Within DFT-PBEsol, the Y-Rh-In compound YRhIn$_2$ in #63 (+0.8% biaxial strain parallel to (100)) (remark: without LO-TO splitting) is found to have a highest optical phonon frequency at Γ of 183 cm-1.
Within PET-OMat-S (machine-learned potential), MnCoNi4 in Pmm2 (at 10 GPa) (remark: without LO-TO splitting) is found to have a highest optical phonon frequency at Γ of 314 cm-1.
Within DFT-PBEsol, the Ta-Nb-Pt-Pd compound TaNbPt$_2$Pd$_8$ in #12 (uniaxial [100] strain of +3%) (remark: without LO-TO splitting) is found to have a highest optical phonon frequency at Γ of 214 cm-1.
La$_2$AsTe in #123 was studied in DFT-PBEsol (remark: without LO-TO splitting), where its highest optical phonon frequency at Γ equals 179 cm-1.
Within DFT-PBEsol, the La-Y-Ga compound LaYGa$_2$ in #123 (remark: without LO-TO splitting) is found to have a highest optical phonon frequency at Γ of 153 cm-1.
Within DFT (LDA), magnesium vanadium iodide (MgVI$_4$) in #166 (remark: without LO-TO splitting) is found to have a highest optical phonon frequency at Γ of 302 cm-1.
CdI2-type silicon(IV) sulfide in #164 (-1.5% biaxial strain parallel to (0001)) was studied in r2SCAN+D3(BJ) (remark: without LO-TO splitting), where its highest optical phonon frequency at Γ equals 597 cm-1. Experiment gives unstrained SiS2 (bulk chain structure of edge-sharing tetrahedra, Ibam) a highest zone-centre phonon of 630 cm⁻¹ (Raman).
Zr$_2$NTe in #194 was studied in DFT-HSE06 (remark: without LO-TO splitting), where its highest optical phonon frequency at Γ equals 481 cm-1.
Mg$_2$STe in #156 (under an applied pressure of 4 GPa) was studied in DFT-PBEsol (remark: without LO-TO splitting), where its highest optical phonon frequency at Γ equals 380 cm-1.
Co2Si in Fm-3m was studied in DFT-r2SCAN (remark: without LO-TO splitting), where its highest optical phonon frequency at Γ equals 432 cm-1.
the Cu-Ir compound CuIr$_3$ in #65 (uniaxial [100] strain of -1.2%) was studied in DFT-PBEsol (remark: without LO-TO splitting), where its highest optical phonon frequency at Γ equals 231 cm-1.
LaSc2F3At6 in Cm was studied in rVV10 (remark: without LO-TO splitting), where its highest optical phonon frequency at Γ equals 272 cm-1.
Within DFT-r2SCAN, In$_2$Al$_2$PSb$_3$ in #160 (-3% biaxial strain parallel to (0001)) (remark: without LO-TO splitting) is found to have a highest optical phonon frequency at Γ of 417 cm-1.
Within DFT-r2SCAN, scandium manganese niobium oxide (Sc$_2$MnNbO$_7$) in #8 (remark: without LO-TO splitting) is found to have a highest optical phonon frequency at Γ of 914 cm-1.
Within DFT-r2SCAN, InAl$_3$P$_2$Sb$_2$ in #8 (remark: without LO-TO splitting) is found to have a highest optical phonon frequency at Γ of 390 cm-1.
Within DFT-PBEsol, the Fe-Zn compound Fe$_3$Zn in #187 (remark: without LO-TO splitting) is found to have a highest optical phonon frequency at Γ of 368 cm-1.